Q: What does MS1 give for HgNa₂S₄Si in No. 121?
A: The hole eff. mass (directional harmonic avg.) is 1.446 m_e.

Q: What does r²SCAN give for half-Heusler BiNiY (at a pressure of 8 GPa)?
A: The hole eff. mass (directional harmonic avg.) is 0.206 m_e.
In experiments on BiNiY (F-43m) at ambient pressure, the hole mass is 0.4 m_e (powder, 300 K, density-of-states mass from Seebeck and Hall data).